Calculated properties

* Nb3MoRu2 (Cmmm): BEEF-vdW density of states N(E) averaged over approximately E_F ± 0.2 eV 0.804 states/eV per atom
* Hg4SnS4Te (R3m): GGA-PBEsol density of states N(E) averaged over approximately E_F ± 0.2 eV 0.255 states/eV per atom
* TiAu4 intermetallic (I4/m), ε_biax = +0.8% in the (110) plane: mBEEF (remark: doubtful: the average over energy may be far from the value at the Fermi level itself, and can even change the other way) density of states N(E) averaged over approximately E_F ± 0.2 eV 0.585 states/eV per atom
* LaYGa2Si2 (lanthanum yttrium gallium silicide) (P-3m1): MS2 density of states N(E) averaged over approximately E_F ± 0.2 eV 0.202 states/eV per atom
* HfZrCo2Zn (Imm2), +2.25% uniaxial strain along [010], other dimensions held: HSE12s density of states N(E) averaged over approximately E_F ± 0.2 eV 0.568 states/eV per atom, elastic strain energy 6.287 meV atom⁻¹, applied uniaxial stress (σ > 0 for tension) 5.714 GPa
* PdAuCuSn2 intermetallic (P3m1): BLYP density of states N(E) averaged over approximately E_F ± 0.2 eV 0.367 states/eV per atom
* Hf2CdC (hafnium cadmium carbide) (R3m): r2SCAN meta-GGA density of states N(E) averaged over approximately E_F ± 0.2 eV 0.505 states/eV per atom, ⟨v_F⟩ 4.038 10⁵ m/s
* ScIn3 intermetallic (Fm-3m): DFT-LDA density of states N(E) averaged over approximately E_F ± 0.2 eV 0.777 states/eV per atom, ⟨v_F⟩ 6.050 10⁵ m/s
* RuPdGe2 (ruthenium palladium germanide) (P4/mmm): r2SCAN meta-GGA density of states N(E) averaged over approximately E_F ± 0.2 eV 0.433 states/eV per atom, ⟨v_F⟩ 5.488 10⁵ m/s, orientationally averaged unscreened plasma frequency 5.518 eV, bare in-plane plasma frequency ω_p,ab 5.450 eV, free-carrier plasma energy in the c direction 5.652 eV, ρ_0λ averaged over transport directions 11.71 10⁻¹⁶ Ω m²
* In3BP3As (R3m): optB86b-vdW density of states N(E) averaged over approximately E_F ± 0.2 eV 0.053 states/eV per atom
* V7Mo intermetallic (I4/mmm): GGA-PBEsol density of states N(E) averaged over approximately E_F ± 0.2 eV 1.524 states/eV per atom, G_Hill 37.15 GPa, E_Hill 105.2 GPa, C11 253.2 GPa, C12 214.6 GPa, C13 152.0 GPa
* TiTaAgAl (Pmmm), on the lattice of TiTaRuAl: HISS density of states N(E) averaged over approximately E_F ± 0.2 eV 0.691 states/eV per atom, ⟨v_F⟩ 5.163 10⁵ m/s
* VSeCl (C2/m): GGA-PBEsol density of states N(E) averaged over approximately E_F ± 0.2 eV 0.535 states/eV per atom, spin polarisation in the vicinity of the Fermi level -31.20 %, largest atomic spin magnetic moment 0.466 μ_B
* LiLaAg2 (R-3m): mBEEF density of states N(E) averaged over approximately E_F ± 0.2 eV 0.684 states/eV per atom, ⟨v_F⟩ 4.427 10⁵ m/s
* PdNi2Al intermetallic (P4/mmm), at p = 2.5 GPa: HSE12 (remark: doubtful: the cell isn't fully relaxed) density of states N(E) averaged over approximately E_F ± 0.2 eV 0.232 states/eV per atom, spin polarisation in the vicinity of the Fermi level -30.37 %, largest atomic spin magnetic moment 0.559 μ_B
* L12 Ni3Si, uniaxial strain ε = +2% along [110]: r2SCAN meta-GGA density of states N(E) averaged over approximately E_F ± 0.2 eV 0.549 states/eV per atom, ⟨v_F⟩ 1.591 10⁵ m/s, elastic strain energy 3.757 meV atom⁻¹, applied uniaxial stress (σ > 0 for tension) 5.682 GPa
* CV2 (P-3m1), +5.4% shear strain between [0001] and [1-100]: GGA-PBEsol density of states N(E) averaged over approximately E_F ± 0.2 eV 0.546 states/eV per atom, ⟨v_F⟩ 2.735 10⁵ m/s, elastic strain energy 0.742 meV atom⁻¹, shear stress component 0.062 GPa
* Sc3BC3 (P4/mmm): BLYP density of states N(E) averaged over approximately E_F ± 0.2 eV 0.284 states/eV per atom
* NbNi intermetallic (P4/mmm): AM05 density of states N(E) averaged over approximately E_F ± 0.2 eV 0.939 states/eV per atom, ⟨v_F⟩ 4.347 10⁵ m/s, orientationally averaged unscreened plasma frequency 6.650 eV, bare in-plane plasma frequency ω_p,ab 6.711 eV, free-carrier plasma energy in the c direction 6.526 eV, ρ_0λ averaged over transport directions 6.030 10⁻¹⁶ Ω m²
* NiAu3 intermetallic (P4/mmm): DFT-LDA density of states N(E) averaged over approximately E_F ± 0.2 eV 0.510 states/eV per atom, ⟨v_F⟩ 5.759 10⁵ m/s
* FePt3 intermetallic (I4/mmm): PBEsol+SOC density of states N(E) averaged over approximately E_F ± 0.2 eV 1.036 states/eV per atom, largest atomic spin magnetic moment 3.102 μ_B, largest magnitude of the atomic orbital moment μ_L 0.097 μ_B [experimental value: FePt3 (Pm-3m): ordered moment 3.3 μB (for Fe, in the phase with alternating ferromagnetic (110) sheets, on a bulk sample)]
* Sc3ZrSn2 intermetallic (P-4m2): GGA-PBEsol density of states N(E) averaged over approximately E_F ± 0.2 eV 0.785 states/eV per atom
* RuRh4Al5 intermetallic (P4/mmm), in the RuCo4Al5 lattice: HSE12 density of states N(E) averaged over approximately E_F ± 0.2 eV 0.120 states/eV per atom
* SrAlO3 (Pm-3m), +4.5% shear strain between [110] and [001]: revTPSS density of states N(E) averaged over approximately E_F ± 0.2 eV 0.698 states/eV per atom, elastic strain energy 5.342 meV atom⁻¹, shear stress component 3.571 GPa